- Ga4P2SbAs in Pm: HSE06 computed VBM–CBM gap 0.84 eV
- tetragonal Na$_{2}$HgSe$_{2}$ in I4/mmm, #139: HSE06 computed VBM–CBM gap 1.96 eV
- (010)-oriented orthorhombic YAlN$_{2}$ surface in Pna2$_{1}$, #33, film 10.5 angstroms in thickness: r2SCAN+D3(BJ) computed VBM–CBM gap 2.51 eV
- (100)-oriented monoclinic ordered Mg$_{0.4}$Cd$_{0.6}$Te surface in C2, #5, film 10.2 angstroms in thickness: HSE03 computed VBM–CBM gap 1.70 eV [measured: Mg0.4Cd0.6Te (alloy, F-43m): band gap 2.35 eV (film, 5 K)]
- CaV2O5 in Cmcm: PBEsol computed VBM–CBM gap 0.52 eV
- A-type Ho$_{2}$O$_{3}$: HSE03 (remark: not the ground state) computed VBM–CBM gap 5.13 eV [measured: Ho2O3 (Ia-3): band gap 5.3 eV]
- SrAu2Zn2 in I4/mmm, (100) surface, 6.3 Å film: optB86b-vdW computed VBM–CBM gap 0.00 eV
- (100)-oriented orthorhombic Fe$_{3}$Al$_{2}$ surface in Fdd2, #43, film 8.6 angstroms in thickness: HISS computed VBM–CBM gap 0.00 eV
- (11$\bar{2}$0)-oriented trigonal GaAl$_{3}$AsSb$_{3}$ surface in P3m1, #156, film 8.5 angstroms in thickness: LDA computed VBM–CBM gap 1.25 eV
- RbSn2Br5 in I4/mcm: r2SCAN computed VBM–CBM gap 2.64 eV [measured: band gap 3.08 eV (powder, diffuse reflectance)]
- (010)-oriented monoclinic CdZn$_{4}$Se$_{2}$Te$_{3}$ surface in Cm, #8, film 6.3 angstroms in thickness: HSE06 computed VBM–CBM gap 2.57 eV
- (110)-oriented cubic ZrRuRhGa surface in F$\bar{4}$3m, #216, film 11.0 angstroms in thickness: r2SCAN computed VBM–CBM gap 0.00 eV
- Cu4NiAgAl6 in I4/mmm: vdW-DF3-opt2 computed VBM–CBM gap 0.00 eV
- tetragonal YHf$_{4}$Ru$_{5}$ in P4/mmm, #123: HISS computed VBM–CBM gap 0.00 eV
- monoclinic Mo$_{4}$S$_{5}$Se$_{2}$Te in Pm, #6: HSE06+D3 computed VBM–CBM gap 1.47 eV
- monoclinic Cs$_{2}$BaCd$_{2}$S$_{4}$ in C2/m, #12: HSE06 computed VBM–CBM gap 2.74 eV
- BiSb3S2Se4 in Pm: HISS computed VBM–CBM gap 0.76 eV
- (110)-oriented cubic SrCaAuAg surface in F$\bar{4}$3m, #216, film 10.5 angstroms in thickness: HISS computed VBM–CBM gap 0.00 eV
- Hg2Zn3Se3Te2 in Cm: HSE06 computed VBM–CBM gap 0.80 eV
- Ti3ZnAl in Cmcm, (110) surface, 7.6 Å film: LDA computed VBM–CBM gap 0.00 eV
- hexagonal Hf$_{3}$Cu$_{4}$Ge$_{2}$ in P$\bar{6}$2m, #189: r2SCAN computed VBM–CBM gap 0.00 eV
- Ru2AgCu3 in Amm2: HSE06 computed VBM–CBM gap 0.00 eV
- AuAgCu2 in Pmmm, (110) surface, 6.6 Å film: HSE06 computed VBM–CBM gap 0.00 eV
- Ba2SeH2 in P-3m1, (10-11) surface, 10.4 Å film: HISS computed VBM–CBM gap 3.04 eV
- (010)-oriented orthorhombic Ta$_{5}$Mo surface in Cmmm, #65, film 13.8 angstroms in thickness: HSE06 computed VBM–CBM gap 0.00 eV
- Zr2Ag4Zn3 in Fmmm, (001) surface, 6.7 Å film: TASK computed VBM–CBM gap 0.00 eV
- AuSnAs, slab model of the (11$\bar{2}$0) surface, roughly 8 angstroms thick, using the ordered phase's crystallographic axes, outermost gold atoms replaced by mercury: HSE06 computed VBM–CBM gap 0.00 eV
- monoclinic Pt$_{2}$Au$_{3}$Ag$_{2}$ in C2/m, #12: OFR2 computed VBM–CBM gap 0.00 eV
- (11$\bar{2}$0)-oriented rhombohedral MnFe$_{2}$Ni surface in R$\bar{3}$m, #166, film 6.1 angstroms in thickness: PBEsol (remark: doubtful) computed VBM–CBM gap 0.00 eV
- (110)-oriented cubic NiCuZnAl surface in F$\bar{4}$3m, #216, film 4.1 angstroms in thickness: PBEsol computed VBM–CBM gap 0.00 eV
- RuCoCu4Au3 in Imm2: HSE06 computed VBM–CBM gap 0.00 eV
- Ni5Co3Cu3 in Cm: HSE06 computed VBM–CBM gap 0.00 eV